Relaxed structures from a DFT study of interstitial Ta in LaAlO3 (R-3c)

They can include metastable forms and reference structures, such as a clean host or a free molecule. Learned potentials proposed many of the starting structures, and made any amorphous part.

A periodic cell (Al40La40O120Ta, charge +3), relaxed in r2SCAN:
201
Lattice="-2.6844 -4.6495 13.1107 8.0532 7.7492 8.7405 -13.4219 1.5498 4.3702" pbc="T T T"
O 1.432 2.407 3.237
La -5.403 0.013 3.326
O -2.866 -0.02 3.343
La 0.051 0.023 3.308
O -1.256 2.168 3.267
Al -8.058 1.554 4.389
Al -2.697 1.557 4.371
O -2.575 3.144 5.393
La -0.033 3.086 5.432
O 2.758 3.136 5.423
La -2.659 -1.529 5.513
O -6.779 0.671 5.479
O -1.424 0.696 5.496
O -9.458 0.903 5.491
O -4.111 0.945 5.485
O 1.262 0.917 5.468
La -5.362 3.113 5.471
Al 2.65 4.647 6.437
Al -10.731 0.018 6.586
Al -5.371 0.01 6.564
Al 0.005 0.005 6.56
O 4.264 3.994 7.388
O -1.238 3.937 7.526
O -6.647 -0.916 7.631
O -9.337 -0.688 7.649
O -3.953 -0.67 7.631
La -2.709 1.537 7.634
O -6.606 3.984 7.585
O -1.272 -0.895 7.65
O -10.834 1.535 7.708
La -8.052 1.546 7.658
O -5.506 1.528 7.695
O -0.097 1.524 7.667
O -9.289 3.74 7.683
O -3.922 3.712 7.651
O 2.726 6.129 7.727
O 1.488 3.768 7.772
Al -2.693 -1.535 8.749
Al -0.11 3.048 8.687
Al -5.366 3.104 8.732
Al -8.061 -1.535 8.755
Al -10.729 3.105 8.755
Ta 3.91 5.098 8.958
O -4.101 -2.178 9.834
O -13.3 0.031 9.822
O -7.928 0.045 9.79
La -5.381 0.011 9.826
O -2.591 0.012 9.814
La -0.05 -0.039 9.833
O -1.489 2.419 9.775
O -6.805 2.492 9.84
La -8.008 4.642 9.751
O -5.25 4.687 9.762
La -2.709 4.653 9.831
O -0.206 4.692 9.788
O 4.031 6.881 9.806
O -1.407 -2.387 9.865
La -10.731 0.01 9.852
O -4.138 2.234 9.892
O -9.486 2.255 9.906
O -1.455 6.968 9.905
O 1.269 7.026 9.858
O 6.688 7.215 9.909
O 1.163 2.136 9.952
La 1.917 4.287 10.427
Al -5.371 -3.03 10.915
Al -8.059 1.548 10.933
Al -2.703 1.529 10.908
Al -5.321 6.166 10.91
Al -0.131 6.299 10.984
Al 5.465 6.291 11.012
O 4.033 5.248 11.904
O -3.925 -3.773 11.973
La -13.4 -1.537 12.008
La -8.051 -1.547 12.011
La -2.678 -1.534 12.026
O -9.309 0.597 12.011
O -3.943 0.663 12.04
O -1.259 0.848 11.977
O -11.994 0.866 12.001
O -6.625 0.86 11.979
La -5.307 3.048 11.999
La -10.759 3.104 12.017
O -6.552 5.21 12.009
O -3.928 5.504 11.963
La -2.71 7.778 12.033
O -0.143 7.785 12.049
O -10.863 -1.597 12.095
O -5.46 -1.553 12.052
O -0.158 -1.594 12.089
O 1.439 0.511 12.057
O -8.203 3.024 12.109
O -2.763 3.072 12.058
O -1.307 5.342 12.081
O -5.391 7.716 12.086
La -0.229 3.017 12.204
O 2.503 2.953 12.209
O 1.295 5.594 12.19
Al -7.879 4.515 13.049
Al -10.725 0.01 13.119
Al -5.363 0.002 13.11
Al -0.004 -0.039 13.131
Al -2.713 4.675 13.13
Al -2.632 -4.595 13.152
Al 2.685 4.673 13.242
O -2.528 -3.019 14.143
O -10.546 1.666 14.125
O -9.49 4.519 14.052
O -7.731 6.349 14.103
La -10.757 -3.084 14.215
O -7.952 -3.111 14.201
La -5.352 -3.047 14.212
O -6.788 -0.673 14.187
O -12.134 -0.592 14.247
O -1.434 -0.593 14.229
La -8.017 1.467 14.22
O -5.274 1.572 14.178
O 0.119 1.587 14.163
O 3.968 3.817 14.244
O -4.14 4.011 14.178
La -5.276 6.228 14.218
O -2.617 6.229 14.208
La -0.041 6.219 14.247
O 2.874 6.246 14.183
O -9.467 -0.854 14.252
O -4.108 -0.846 14.257
La -2.734 1.528 14.261
La 2.686 1.546 14.25
O -6.84 3.759 14.3
O -1.444 3.782 14.268
O 1.258 4.056 14.286
O -4.074 8.481 14.261
Al -8.051 -1.562 15.308
Al -13.419 -1.53 15.314
Al -2.675 -1.542 15.301
Al -5.377 3.103 15.31
Al 0 3.111 15.341
Al -10.817 2.969 15.398
O -6.63 -2.233 16.347
O -3.924 2.433 16.336
O 1.441 2.431 16.331
O -9.26 2.478 16.256
O -14.683 -2.46 16.375
O -9.32 -2.442 16.406
O -12.007 -2.222 16.371
La -10.722 -0.067 16.417
O -8.154 -0.011 16.415
La -5.375 0.001 16.409
La -0.002 -0.005 16.36
O -6.596 2.18 16.425
O -1.24 2.161 16.416
O -5.487 4.644 16.422
O 5.263 4.635 16.431
La -8.058 4.676 16.404
La -2.7 4.663 16.421
La 2.69 4.672 16.414
O -3.968 6.869 16.401
O -6.649 7.083 16.399
O -2.801 -0.03 16.458
O -0.155 4.618 16.473
Al 2.675 1.56 17.425
Al -8.048 1.566 17.471
Al -2.692 1.564 17.5
Al -5.367 6.213 17.497
O -9.506 0.935 18.519
O 1.204 0.956 18.487
O -7.952 3.145 18.515
O -2.567 3.148 18.528
O 2.809 3.165 18.495
La -13.407 -1.551 18.593
O -10.621 -1.526 18.551
O -6.824 0.694 18.643
O -4.14 0.952 18.561
La -5.375 3.117 18.569
La -0.001 3.138 18.552
O -4.098 5.349 18.614
O 1.275 5.372 18.601
O -6.782 5.571 18.584
O -1.407 5.576 18.629
O -12.193 0.665 18.656
O -1.476 0.716 18.694
Al -10.733 0.002 19.659
Al -5.375 0.002 19.655
Al -2.688 4.646 19.679
Al -8.047 4.659 19.657
La 3.037 1.8 20.475
La -8.032 1.563 20.746
O -9.307 3.746 20.746
O 1.411 3.795 20.747
O -1.274 3.896 20.733
O -6.63 3.962 20.717
O -10.834 1.53 20.779
O -5.453 1.509 20.82
La -2.737 1.55 20.773
O -3.95 3.73 20.758
Al -5.37 3.113 21.852
Al -0.013 3.155 21.855
O -9.452 2.241 22.949
O -6.794 2.482 22.935
La -7.96 4.71 22.873
O -5.261 4.721 22.888

A periodic cell (Al40La40O120Ta, charge +1, atomic moments summing to 1.6 μB), relaxed in r2SCAN:
201
Lattice="-2.6844 -4.6495 13.1107 8.0532 7.7492 8.7405 -13.4219 1.5498 4.3702" pbc="T T T"
O 1.425 2.411 3.231
La -5.383 0 3.304
La 0.03 0.014 3.3
O -1.256 2.182 3.275
O -2.778 -0.024 3.356
Al -13.343 1.591 4.418
Al -8.051 1.552 4.377
Al -2.686 1.55 4.37
O -2.578 3.128 5.403
La -0.029 3.086 5.441
O 2.779 3.125 5.384
La -2.677 -1.544 5.494
O -6.795 0.675 5.495
O -1.425 0.689 5.509
O -9.471 0.919 5.471
O -4.117 0.924 5.461
O 1.256 0.919 5.464
La -5.37 3.102 5.463
Al 2.62 4.605 6.447
Al -10.73 0.006 6.571
Al -5.375 0.007 6.56
Al -0.001 -0.001 6.559
O 4.092 3.8 7.519
O -6.636 -0.907 7.649
O -1.264 -0.928 7.645
O -9.314 -0.679 7.617
O -3.941 -0.669 7.613
La -8.052 1.548 7.649
La -2.702 1.545 7.638
O -9.305 3.726 7.65
O -3.95 3.731 7.64
O 1.383 3.732 7.638
O -1.285 3.937 7.573
O -6.626 3.975 7.616
O -10.843 1.523 7.708
O -5.497 1.531 7.677
O -0.136 1.506 7.68
Al -8.061 -1.539 8.741
Al -2.69 -1.534 8.744
Al -10.736 3.1 8.741
Al -5.37 3.098 8.734
Al -0.078 3.059 8.693
Ta 4.027 5.425 8.74
O -4.116 -2.143 9.829
O -13.287 0.021 9.811
La -10.733 0.013 9.84
O -7.944 0.039 9.795
La -5.381 0.025 9.824
O -2.558 0.02 9.801
La -0.012 -0.02 9.833
O -1.456 2.438 9.806
O -6.796 2.465 9.825
La -8.039 4.649 9.807
O -5.237 4.648 9.797
La -2.676 4.643 9.824
O -0.078 4.682 9.788
O 1.252 7.105 9.839
O 6.671 7.118 9.844
O -1.425 -2.411 9.87
O -4.118 2.221 9.866
O 1.21 2.177 9.884
O -9.482 2.254 9.891
O -1.434 6.924 9.878
O 3.962 7.049 9.962
La 2.202 4.342 10.229
Al -5.383 -3.007 10.901
Al -2.692 1.538 10.912
Al -8.051 1.551 10.925
Al -5.298 6.145 10.9
Al 5.434 6.244 11.034
Al -0.07 6.254 10.951
O -3.894 -3.727 11.967
O -10.874 -1.567 12.047
O -5.484 -1.55 12.05
La -13.4 -1.539 11.998
La -8.054 -1.521 12.009
La -2.672 -1.529 12.017
O -9.318 0.633 12.018
O -3.941 0.647 12.021
O 1.432 0.592 12.022
O -12.002 0.873 11.993
O -6.623 0.862 11.978
O -1.259 0.862 11.981
La -10.741 3.096 12.026
La -5.345 3.08 12.01
O -6.62 5.294 12.012
O -1.289 5.317 12.043
O 4.097 5.294 12.045
O -3.935 5.475 11.973
La -2.692 7.754 12.026
O -0.125 -1.569 12.05
O -8.141 3.035 12.065
O -2.774 3.066 12.052
La -0.114 3.053 12.106
O 1.346 5.543 12.093
O -5.29 7.717 12.063
O -0.131 7.751 12.054
O 2.561 3.002 12.156
Al -10.742 -0.003 13.113
Al -5.364 0.003 13.108
Al 0.006 -0.015 13.107
Al -7.995 4.529 13.112
Al -2.694 4.655 13.118
Al 2.694 4.661 13.201
La -10.761 -3.08 14.211
La -5.366 -3.095 14.196
O -2.548 -3.056 14.172
O -7.966 -3.035 14.157
O -9.483 -0.862 14.243
O -4.104 -0.872 14.228
O -12.164 -0.647 14.201
O -6.788 -0.633 14.203
O -1.42 -0.622 14.205
La -8.052 1.521 14.213
La -2.705 1.54 14.222
La 2.686 1.535 14.199
O -10.622 1.55 14.172
O -5.231 1.567 14.174
O 0.124 1.579 14.153
O -6.773 3.756 14.236
O -1.42 3.779 14.233
O -9.465 3.956 14.224
O -4.104 4.011 14.203
O 1.263 4.03 14.248
O -7.879 6.176 14.236
La -5.337 6.21 14.205
O -2.588 6.227 14.181
La -0.017 6.206 14.218
O 2.819 6.232 14.196
O 3.956 3.792 14.255
O -4.083 8.463 14.279
Al -8.055 -1.551 15.296
Al -13.413 -1.537 15.309
Al -2.683 -1.548 15.291
Al -10.722 3.006 15.32
Al -5.365 3.096 15.299
Al -0.001 3.102 15.311
O -6.624 -2.253 16.331
O 1.413 2.407 16.336
O -9.309 -2.464 16.397
O -14.65 -2.437 16.415
O -11.987 -2.221 16.355
La -10.725 -0.026 16.398
O -8.162 -0.039 16.427
La -5.373 -0.011 16.38
O -2.819 -0.021 16.41
La -0.008 -0.006 16.357
O -6.622 2.17 16.384
O -1.263 2.176 16.378
O -9.305 2.382 16.361
O -3.942 2.434 16.361
La -8.064 4.64 16.395
O -5.508 4.63 16.416
O -0.138 4.622 16.44
O 5.245 4.621 16.438
La -2.684 4.652 16.399
La 2.682 4.663 16.393
O -3.942 6.833 16.398
O -6.612 7.076 16.378
Al 2.676 1.539 17.391
Al -8.044 1.539 17.48
Al -2.688 1.553 17.476
Al -5.364 6.197 17.486
O 2.808 3.197 18.436
O -10.609 -1.53 18.545
O 1.272 0.905 18.547
O -7.915 3.127 18.522
O -2.544 3.12 18.545
La -13.403 -1.545 18.584
O -12.165 0.668 18.608
O -6.791 0.68 18.604
O -1.441 0.674 18.584
O -9.47 0.907 18.572
O -4.111 0.916 18.563
La -5.368 3.098 18.562
La 0.012 3.107 18.567
O -4.111 5.316 18.6
O 1.253 5.367 18.6
O -6.789 5.573 18.583
O -1.43 5.579 18.578
Al -10.731 -0.007 19.662
Al -5.376 -0.005 19.65
Al -8.052 4.648 19.651
Al -2.687 4.653 19.663
La 3.168 1.858 20.364
La -8.036 1.542 20.744
O -0.173 1.573 20.725
O -9.315 3.719 20.714
O 1.413 3.793 20.738
O -6.633 3.97 20.728
O -1.28 3.994 20.726
O -10.872 1.517 20.766
O -5.465 1.522 20.781
La -2.715 1.54 20.756
O -3.948 3.739 20.758
Al -5.359 3.095 21.843
Al -0.057 3.221 21.849
O -9.398 2.206 22.869
O -6.763 2.433 22.918
La -7.938 4.697 22.856
O -5.278 4.684 22.909

A periodic cell (Al40La40O120Ta, charge -1), relaxed in r2SCAN:
201
Lattice="-2.6844 -4.6495 13.1107 8.0532 7.7492 8.7405 -13.4219 1.5498 4.3702" pbc="T T T"
O -2.818 0.008 3.224
O -1.347 2.21 3.19
O 1.421 2.439 3.219
La -0.006 0.017 3.264
Al -2.747 1.504 4.344
Al -8.052 1.538 4.361
La -0.382 3.345 5.147
O -6.798 0.608 5.446
O -1.441 0.63 5.447
O -9.47 0.817 5.386
O -4.133 0.798 5.382
O 2.898 3.169 5.373
O -7.936 3.049 5.508
La -5.373 3.091 5.456
O -2.775 3.051 5.524
Al -10.73 0 6.55
Al -5.369 -0.012 6.542
Al -0.052 -0.112 6.559
Ta 1.342 2.322 6.554
Al 2.734 4.757 6.55
O -10.801 1.586 7.533
La -8.033 1.539 7.628
O -5.465 1.598 7.557
La -2.696 1.567 7.636
O -1.294 -0.908 7.669
O -6.625 -0.843 7.688
O -9.309 -0.628 7.654
O -3.95 -0.624 7.652
O -0.215 1.476 7.736
O -9.296 3.774 7.656
O -3.979 3.841 7.729
O -6.641 4.026 7.667
O -1.327 4.021 7.687
O 4.124 4.016 7.66
La 5.386 6.218 7.652
O 1.384 4.023 7.812
Al -10.68 3.059 8.639
Al -2.687 -1.556 8.734
Al -8.046 -1.548 8.736
Al -5.369 3.098 8.739
Al -0.059 3.137 8.838
O -12.123 2.172 9.666
O -1.42 -2.485 9.819
O -4.099 -2.228 9.794
La -5.351 -0.005 9.821
La 0.023 -0.005 9.828
O -9.413 2.174 9.793
O -4.096 2.171 9.812
O -6.759 2.356 9.75
O -1.442 2.422 9.824
La -8.044 4.63 9.841
La 2.689 4.629 9.841
O -1.43 6.824 9.825
O 3.946 6.824 9.831
O 1.259 7.021 9.771
O 6.63 7.067 9.784
O -13.363 -0.081 9.892
O -7.911 -0.057 9.877
La -10.738 0.005 9.85
O -2.545 -0.036 9.875
O 1.262 2.207 9.889
O -5.273 4.598 9.921
O 0.063 4.61 9.945
La -2.705 4.658 9.852
Al -5.358 -3.097 10.918
Al -7.985 1.515 10.887
Al -2.679 1.552 10.923
Al -5.37 6.207 10.937
Al -0.008 6.196 10.93
Al 5.368 6.197 10.925
Al 2.674 1.555 11.007
O -0.103 7.788 11.942
O -3.94 -3.724 12.011
O -10.837 -1.557 11.984
La -8.043 -1.57 12.011
O -5.483 -1.518 11.957
La -2.673 -1.547 11.992
O -0.105 -1.518 11.954
O -3.935 0.701 12.049
O -12.034 0.807 12.04
O -6.601 0.896 12.004
O -1.256 0.93 12.024
O -7.964 3.145 11.955
La -5.366 3.106 12.023
O -2.801 3.148 11.971
La -0.006 3.106 12.044
O 2.559 3.131 12.01
O -3.941 5.588 12.035
O 1.42 5.568 12.031
La -2.677 7.748 12.017
La 2.672 7.735 12.006
O -5.476 7.804 11.956
O -9.271 0.619 12.056
O 1.421 0.701 12.101
O 4.107 5.326 12.066
O -6.606 5.398 12.097
O -1.269 5.38 12.093
La -10.358 2.852 12.333
Al -2.681 -4.645 13.098
Al -10.749 -0.084 13.132
Al -5.356 -0.008 13.09
Al 0 -0.002 13.11
Al 2.679 4.641 13.123
Al -7.992 4.692 13.135
Al -2.687 4.658 13.119
O -1.422 -0.705 14.117
O -7.95 -3.149 14.24
La -5.373 -3.102 14.19
O -2.559 -3.135 14.209
O -9.476 -0.955 14.202
O -4.095 -0.919 14.152
O -12.155 -0.756 14.167
O -6.787 -0.7 14.162
La -8.012 1.538 14.233
La 2.671 1.542 14.226
La -2.681 1.559 14.186
O -1.418 3.738 14.19
O 3.939 3.718 14.208
O -6.755 3.758 14.217
O -4.101 3.958 14.161
O 1.253 3.952 14.169
La -5.359 6.211 14.214
La -0.006 6.195 14.203
La 5.351 6.176 14.197
O -4.105 8.376 14.187
O -5.262 1.513 14.251
O 0.103 1.514 14.267
O -9.392 3.986 14.289
O 2.791 6.14 14.264
O -7.921 6.188 14.255
O -2.583 6.157 14.278
O -10.652 1.44 14.353
Al -2.675 -1.558 15.212
Al -13.419 -1.564 15.291
Al -8.066 -1.571 15.289
Al -5.357 3.117 15.301
Al -0.004 3.11 15.299
O -2.771 0.106 16.237
O -8.162 0.033 16.338
O -0.113 4.703 16.328
O 5.22 4.667 16.348
O -14.676 -2.406 16.422
O -9.321 -2.41 16.43
O -12.005 -2.192 16.401
O -6.668 -2.212 16.373
La -10.742 -0.014 16.404
La -5.411 0.009 16.357
La -0.025 0.002 16.392
O -6.636 2.247 16.428
O -1.268 2.303 16.422
O -9.327 2.465 16.437
O -3.947 2.501 16.388
O 1.419 2.482 16.401
La -8.05 4.649 16.399
O -5.473 4.695 16.351
La -2.681 4.678 16.394
La 2.681 4.652 16.39
O -3.945 6.923 16.447
O -6.631 7.12 16.389
Al -8.067 1.554 17.5
Al -2.674 1.63 17.458
Al 2.686 1.553 17.486
Al -5.375 6.202 17.484
La -13.416 -1.558 18.545
O -1.388 0.739 18.55
O -9.489 0.845 18.539
O -4.152 0.926 18.533
O -6.803 5.485 18.532
O -1.408 5.5 18.535
O -12.167 0.616 18.566
O -6.823 0.651 18.586
O 1.293 0.904 18.551
O -7.939 3.065 18.632
La -5.378 3.115 18.58
O -2.587 3.103 18.608
La -0.009 3.116 18.569
O 2.832 3.077 18.613
O -4.105 5.296 18.574
O 1.276 5.271 18.552
Al -10.743 -0.006 19.666
Al -5.438 0.032 19.703
Al -8.064 4.643 19.672
Al -2.685 4.648 19.665
La -2.685 1.541 20.738
O -10.878 1.583 20.715
O -5.513 1.602 20.714
O -0.06 1.627 20.698
La -8.071 1.552 20.769
O -9.323 3.773 20.795
O -3.963 3.797 20.796
O 1.434 3.809 20.797
O -6.647 4.024 20.779
O -1.266 4 20.758
La -5.365 6.18 20.763
Al 0.006 3.094 21.846
Al -5.378 3.093 21.854
O -9.472 2.17 22.937
O -6.799 2.389 22.903
La -8.049 4.644 22.938
La -2.691 4.617 22.938
O -5.258 4.592 23.002

A periodic cell (Al40La40O120Ta, charge +5), relaxed in r2SCAN:
201
Lattice="-2.6844 -4.6495 13.1107 8.0532 7.7492 8.7405 -13.4219 1.5498 4.3702" pbc="T T T"
O -1.308 2.184 3.228
La -5.348 0.041 3.294
O -2.848 -0.032 3.317
La -0.025 0.005 3.284
O 1.373 2.413 3.315
Al -8.044 1.617 4.355
Al -2.684 1.55 4.373
O -1.384 0.673 5.442
O -2.53 3.121 5.432
O 2.846 3.11 5.439
La -2.655 -1.529 5.463
O -6.723 0.79 5.51
O -4.054 0.919 5.521
O 1.308 0.889 5.517
La -5.36 3.115 5.478
La -0.013 3.081 5.454
O -9.415 0.929 5.561
Al 0.001 -0.005 6.543
Al 2.688 4.644 6.55
Al -10.805 0.035 6.599
Al -5.307 0.04 6.581
Al -2.683 4.64 6.559
O -1.293 -0.911 7.618
La -2.676 1.544 7.638
O -0.15 1.522 7.643
O -3.977 3.746 7.621
O 1.393 3.738 7.585
O -9.374 3.773 7.619
O -6.658 -0.87 7.673
O -3.978 -0.721 7.651
O -9.357 -0.617 7.742
O -10.912 1.547 7.684
O -5.486 1.53 7.718
O -6.681 3.952 7.681
O -1.305 3.95 7.659
O 4.08 3.975 7.664
O 2.527 6.179 7.673
La 5.395 6.196 7.673
La -8.027 1.706 7.773
Al -2.672 -1.555 8.749
Al 0.011 3.092 8.656
Al -10.754 3.074 8.764
Al -5.347 3.103 8.757
Al -8.059 -1.52 8.866
La -0.007 -0.16 9.718
O -1.374 -2.414 9.831
O -13.289 0.01 9.82
O -2.568 -0.002 9.798
O -9.428 2.228 9.826
O -4.067 2.239 9.841
O 1.324 2.169 9.757
O -1.383 2.375 9.822
La -2.692 4.627 9.799
O 0.156 4.633 9.798
La 2.71 4.634 9.793
O -5.201 4.667 9.815
O -1.387 6.874 9.832
O 3.983 6.86 9.828
O -4.08 -2.212 9.857
La -10.755 0.016 9.877
O -7.878 0.025 9.859
La -5.365 0.014 9.861
O -6.751 2.462 9.893
La -8.032 4.667 9.883
O 1.321 7.092 9.899
O 6.67 7.1 9.883
Al 0.003 6.256 10.841
Al -2.737 1.506 10.905
Al -5.353 6.194 10.938
Al 5.363 6.196 10.929
Al -8.05 1.543 10.962
La 0.037 2.57 11.649
O 1.355 0.599 11.924
O -3.977 -3.794 12.032
O -5.518 -1.582 12.045
La -2.692 -1.599 12.008
O -9.354 0.636 11.985
O -3.992 0.636 11.994
O -1.329 0.753 12.014
O -12.037 0.853 12.043
La -10.724 3.08 12.009
La -5.389 3.092 12.014
O -2.799 3.054 12.047
O -6.647 5.279 11.99
O -1.255 5.293 11.97
O 4.049 5.277 11.961
O -3.956 5.519 12.032
La -2.689 7.77 12.021
O -10.894 -1.584 12.061
O -0.149 -1.633 12.073
La -8.052 -1.547 12.068
O -6.661 0.874 12.055
O 2.51 3.042 12.056
O -8.195 3.078 12.057
O 1.297 5.458 12.061
O -5.511 7.712 12.068
O -0.126 7.723 12.096
Al 0.019 4.731 13
Al 0.003 -0.12 13.116
Al -10.718 -0.015 13.116
Al -5.388 -0.028 13.111
Al -8.039 4.642 13.118
Al -2.762 4.655 13.1
Al 2.78 4.653 13.104
Al -5.368 9.292 13.121
O -1.237 3.899 13.989
O 0.178 1.555 14.113
O 1.244 4.146 14.148
La -10.735 -3.082 14.193
O -7.895 -3.097 14.199
La -5.362 -3.107 14.214
O -2.525 -3.079 14.175
O -9.428 -0.889 14.194
O -4.051 -0.854 14.182
O -6.746 -0.665 14.25
La -2.815 1.436 14.154
O -10.551 1.543 14.178
La -8.024 1.536 14.208
La 2.832 1.466 14.173
O -5.224 1.555 14.188
O -6.723 3.786 14.198
O 3.933 3.774 14.24
O -7.894 6.211 14.18
La -5.394 6.213 14.208
O -2.509 6.224 14.213
O 2.817 6.254 14.16
O -4.064 8.435 14.197
O -12.108 -0.668 14.256
O -1.366 -0.643 14.277
O -9.418 4.002 14.254
O -4 3.969 14.277
La -0.042 6.726 14.576
Al -13.418 -1.58 15.306
Al -8.043 -1.558 15.306
Al -2.691 -1.563 15.302
Al -10.665 3.055 15.268
Al -5.363 3.087 15.31
Ta 0.005 3.051 15.365
O -14.721 -2.487 16.344
O -1.378 2.182 16.305
O -9.351 -2.443 16.357
O -12.041 -2.259 16.406
O -6.676 -2.252 16.414
La -10.716 -0.027 16.371
O -8.184 -0.026 16.42
La -5.387 -0.027 16.403
O -2.855 -0.022 16.416
O -6.67 2.204 16.355
O -9.356 2.389 16.416
O -3.99 2.413 16.425
O 1.471 2.448 16.387
La -8.011 4.638 16.374
O -5.49 4.638 16.416
O 5.242 4.619 16.431
O -0.194 4.683 16.431
O -3.999 6.854 16.374
O -6.682 7.059 16.406
La 0.015 -0.169 16.453
La -2.833 4.696 16.483
La 2.816 4.732 16.471
Al -8.026 1.531 17.477
Al -2.736 1.519 17.513
Al 2.742 1.525 17.52
Al -5.399 6.211 17.499
O -10.6 -1.501 18.546
O -1.372 0.686 18.528
O -7.934 3.12 18.538
O -2.507 3.116 18.538
O 2.84 3.112 18.546
La -13.427 -1.571 18.582
O -12.105 0.697 18.565
O -6.74 0.693 18.571
O -9.41 0.892 18.627
O -4.068 0.905 18.646
O 1.294 0.92 18.591
La -5.394 3.076 18.596
O -4.082 5.32 18.569
O 1.288 5.299 18.569
O -6.781 5.548 18.605
O -1.399 5.564 18.64
La 0.003 3.093 18.763
Al -10.729 0.01 19.667
Al -8.048 4.639 19.678
Al -2.685 4.642 19.688
Al 2.688 4.635 19.682
La -2.7 1.534 20.745
O -9.33 3.725 20.737
O -3.971 3.721 20.721
O 1.391 3.726 20.738
La -5.371 6.154 20.747
O -10.887 1.543 20.786
La -8.027 1.536 20.782
O -5.51 1.512 20.81
O -6.652 3.948 20.757
O -1.285 3.955 20.786
Al -5.362 3.091 21.857
Al 0.009 3.09 21.893
O -5.215 4.661 22.913
O -9.428 2.214 22.957
O -6.746 2.455 22.996
La -8.031 4.626 22.96
